DFT results

Crystal; Space group; Case; measured; Method; Calculated band gap [eV]
BaLaN4; C2; -; -; r²SCAN; 0.00
rhombohedral CdBa2TeO6; R-3; +3.6% (0001) biaxial strain, out-of-plane dimension fixed; unstrained CdBa2TeO6 (I4/m): band gap 3.3 eV (powder, diffuse reflectance); HSE06; 2.40
orthorhombic SnIn3AgAu; Pmm2; under 4.5 GPa; -; r2SCAN+SOC; 0.00
AuInTe2; I-42d; -; -; PBEsol; 0.00